Simulation summary

We ran HSE06 on orthorhombic BeHg3S2Se2 in Fmm2 ((001) biaxial strain, ε = -2%) and found that its volume is 24 Å³ per atom.

We ran HSE06 on Cd5SSe3Te in R3m (+1.2% uniaxial strain along [11-20]) and found that its theoretical smallest direct gap is 0.769 eV, its energy relative to the unstrained cell is 0.611 meV/atom and its uniaxial stress, positive in tension is 0.554 GPa.

When rhombohedral Sr2AuO2I in R-3m is calculated with r2SCAN, the energy of formation is -2.1 eV per atom.

We ran LDA on rhombohedral KNaLiP in R3m and found that its energy of formation is -0.5 eV per atom.

When cubic LiNbIrTl in F-43m is calculated with PET-OMat-S (machine-learned potential), the shear modulus (Hill average) is 55.15 GPa, the Young's modulus (Hill average) is 147.4 GPa, the elastic constant C11 is 194.0 GPa, the elastic constant C12 is 127.9 GPa, the elastic constant C44 is 77.70 GPa and the Poisson's ratio (Hill average) is 0.336.

When trigonal MnNi3Ga2 in P-3m1 is calculated with LDA (VWN), the density of states within about 0.2 eV of the Fermi level is 0.608 states/eV per atom, the spin polarisation near the Fermi level is -26.68 % and the largest spin moment on one atom is 3.210 μB.

When hexagonal TaRhFe in P63/mmc is calculated with HSE06, the energy of formation is 0.0 eV per atom.

We ran PBEsol on Y2VAsO8 in I-4m2 and found that its volume is 13 Å³ per atom.

When trigonal Co2Ge2Si in P-3m1 is calculated with MS2, the density of states within about 0.2 eV of the Fermi level is 0.456 states/eV per atom.

When tetragonal Sc4BiSb3Te4 in I4mm (lattice parameters set to Sc4BiSb3Se4 values) is calculated with OFR2, the density of states within about 0.4 eV of the Fermi level is 0.394 states/eV per atom.

We ran PBEsol on MgZr2Au in P4mm and found that its lowest optical phonon at the zone centre (negative if imaginary) is 88.62 cm⁻¹, its resistivity from phonons at 300 K (in the basal plane) is 29.77 μΩ cm, its resistivity from phonons at 300 K (along c) is 28.20 μΩ cm, its electron-phonon coupling constant λ is 0.387 and its electrons' mean free path at 300 K is 7.456 nm.

When cubic ZnPd2Cu in Fm-3m (+1.6% (110) biaxial strain, out-of-plane dimension fixed) is calculated with HSE06, the density of states within about 0.2 eV of the Fermi level is 0.125 states/eV per atom, the energy relative to the unstrained cell is 7.115 meV/atom and the mean in-plane stress, positive in tension is 4.942 GPa.

We ran PBEsol on tetragonal SrRu2SiP in I4mm (remark: doubtful: it relaxed to a cell whose proportions differ from the given one's by over 8%) and found that its density of states within about 0.4 eV of the Fermi level is 0.442 states/eV per atom.

When tetragonal ZrWCoSi2 in I-4m2 ((110) biaxial strain, ε = +1.5%) is calculated with HSE06, the net moment is 0.6 μB per atom.

When KScZr2O6 in Imm2 is calculated with SevenNet-0 (machine-learned potential), the volume is 13 Å³ per atom.

When Rb2PBr5 in I4mm is calculated with r2SCAN (remark: without LO-TO splitting), the top optical phonon is 381 cm⁻¹.

When orthorhombic CaSn2Te3 in Immm is calculated with r2SCAN, the hole mass (harmonic mean over directions) is 0.128 m_e.

We ran r2SCAN0 on triclinic ZnGa2STe2Se in P1 ((100) biaxial strain, ε = +1.6%) and found that its theoretical smallest direct gap is 2.643 eV.

We ran PET-MAD-S 1.6+D3(BJ) (machine-learned potential) on rhombohedral MgAl2S4 in R-3m and found that its volume is 20 Å³ per atom. In the lab, MgAl2S4 (Pnma) shows a volume of 19.10 Å³/atom (diffraction).

We ran HSE06 on rhombohedral ScZn2SbS6 in R3 and found that its theoretical band gap is 1.4 eV.

We ran LDA on hexagonal SnMgSe2 in P63mc (+1.6% [1-100] uniaxial strain) and found that its volume is 27 Å³ per atom.

When tetragonal Au2InGaS4 in I-4 is calculated with HSE06, the volume is 23 Å³ per atom.

We ran HSE06 on YNi2Si2 in I4/mmm (+2% biaxial strain in the (110) plane) and found that its theoretical band gap is 0.0 eV.

When orthorhombic LaSbS2F2 in Pmn21 is calculated with PET-OMAD-S (machine-learned potential), the volume is 19 Å³ per atom.